{"compound": "TaNb2N3", "space_group": "P-3m1", "method": "vdW-DF", "calculated E_g [eV]": 0.00}
{"compound": "rhombohedral Al2 Ba1 Hf1 O6", "space_group": "R32", "system": "keeping the BaAl2TiO6 lattice", "method": "r2SCAN", "calculated E_g [eV]": 3.71}
{"compound": "rhombohedral S2 Sn1 Zn1", "space_group": "R3m", "method": "HSE06@PBE", "calculated E_g [eV]": 1.56}
{"compound": "SnS2", "space_group": "I-42d", "method": "revPBE", "calculated E_g [eV]": 2.03, "observed": "SnS2 (berndtite, P-3m1): band gap 2.1 eV"}
{"compound": "Al5PAs4", "space_group": "I-4", "system": "-1.5% biaxial strain in the (001) plane", "method": "HSE06@PBE", "calculated E_g [eV]": 1.99}
{"compound": "B6O", "space_group": "R-3m", "system": "-4.5% uniaxial strain along [0001], other dimensions held", "method": "r2SCAN", "calculated E_g [eV]": 2.21}
{"compound": "In3Al5N8", "space_group": "P3m1", "method": "r2SCAN", "calculated E_g [eV]": 0.76}
{"compound": "corundum-type Mg4Ta2O9", "method": "PBE", "calculated E_g [eV]": 4.31}
{"compound": "rhombohedral Al1 N2 Sc1", "space_group": "R3m", "method": "HSE06", "calculated E_g [eV]": 4.22}
{"compound": "monoclinic O4 Si1 Sn1", "space_group": "P2", "system": "(001) plane strained biaxially by -2%", "method": "HSE03", "calculated E_g [eV]": 4.17}
{"compound": "Ge4SSe3", "space_group": "Pm", "system": "+1% biaxial strain in the (001) plane", "method": "GW (G₀W₀@PBE)", "calculated E_g [eV]": 1.28, "observed": "GeS0.25Se0.75 (alloy, Pnma): band gap 1.27 eV (nanostructure, diffuse reflectance)"}
{"compound": "Sr2HfZrN4", "space_group": "C2/m", "system": "+3% uniaxial strain along [100]", "method": "HSE06@PBE", "calculated E_g [eV]": 1.20}
{"compound": "trigonal GST-147", "method": "rev-vdW-DF2", "remark": "doubtful: the gap is so narrow that the bands may be crossed or inverted", "calculated E_g [eV]": 0.12, "observed": "GeSb4Te7 (amorphous): optical gap 0.5 eV (film, optical transmission)"}
{"compound": "alpha-LiFeO2-type lithium indium oxide", "method": "WC", "calculated E_g [eV]": 1.70, "observed": "band gap 4.0 eV (tetragonal, powder, UV-vis diffuse reflectance)"}
{"compound": "MgZn3Te4", "space_group": "P3m1", "method": "HSE06@PBE", "calculated E_g [eV]": 1.99, "observed": "MgZn3Te4 (alloy, F-43m): band gap 2.4 eV (UV-vis-NIR transmittance)"}
{"compound": "trigonal C3 Ge1 Si4", "space_group": "P3m1", "method": "LDA", "calculated E_g [eV]": 0.00}
{"compound": "cubic Cl6 Cs2 Lu1 Na1", "space_group": "Fm-3m", "system": "keeping the Cs2NaLaCl6 lattice", "method": "PBE0@PBE", "calculated E_g [eV]": 7.06}
{"compound": "tetragonal perovskite lead titanate", "method": "HSE06", "calculated E_g [eV]": 3.19}
{"compound": "tetragonal Co1 Fe1 Pd2", "space_group": "I-4m2", "method": "AM05", "calculated E_g [eV]": 0.00}
{"compound": "tetragonal barium iron molybdate", "space_group": "P4/mmm", "system": "P4/mmm configuration, 33% heteroatomic pairs", "method": "HSEsol", "calculated E_g [eV]": 0.00}
{"compound": "cubic Ag1 Cs2 I6 In1", "space_group": "Fm-3m", "method": "PBEsol", "calculated E_g [eV]": 0.00}
{"compound": "tetragonal Fe1 Mn1 Ni9 Pt1", "space_group": "P4mm", "system": "under biaxial strain of -2.4% in the (110) plane, other dimensions fixed", "method": "PBE", "calculated E_g [eV]": 0.00}
{"compound": "tetragonal Pd4 Se1", "space_group": "P-42_1c", "system": "uniaxial [001] strain of +1%", "method": "r2SCAN", "calculated E_g [eV]": 0.00, "observed": "unstrained Pd4 Se1 (P-421c): band gap 0 eV (a metal, no gap)"}
{"compound": "tetragonal lithium zinc thiophosphate", "space_group": "I-4", "system": "at 1 gigapascals", "method": "PBE", "calculated E_g [eV]": 2.64, "observed": "LiZnPS4 (I-4) at ambient pressure: optical gap 3.38 eV (at an unstated temperature)"}
{"compound": "hexagonal Cu1 Ga2 Ge1 N4", "space_group": "P-6m2", "method": "PBE", "calculated E_g [eV]": 0.00}
{"compound": "orthorhombic Ga1 Hg1", "space_group": "Aem2", "system": "keeping the InGa lattice", "method": "r2SCAN", "calculated E_g [eV]": 0.00}
{"compound": "monoclinic Cd2 Se1 Te1", "space_group": "Cm", "system": "uniaxial [010] strain of -1.5%", "method": "r²SCAN+D3(BJ)", "calculated E_g [eV]": 0.86}
{"compound": "orthorhombic Ba1 O6 Sn1 Sr1 Zr1", "space_group": "Pmmm", "method": "r2SCAN", "calculated E_g [eV]": 4.24}
{"compound": "2H-WSSe", "space_group": "P63mc", "system": "+5.4% shear strain between [0001] and [11-20]", "method": "HSE06", "calculated E_g [eV]": 1.28, "observed": "WSSe (P3m1): optical gap 1.84 eV (film, 1 layer, photoluminescence band centre)"}
{"compound": "rutile-type zirconia", "method": "PBE", "calculated E_g [eV]": 3.73, "observed": "ZrO2 (phase not stated): band gap 5.8 eV (indirect)"}
{"compound": "hexagonal La2 P2 Te1 Zn1", "space_group": "P-6m2", "system": "(0001) plane strained biaxially by +1.5%", "method": "PBE0@PBE", "calculated E_g [eV]": 2.67}
{"compound": "orthorhombic perovskite barium metaplumbate", "system": "uniaxial [100] strain of -1.5%, laterally clamped", "method": "HSE06@PBE", "calculated E_g [eV]": 0.52}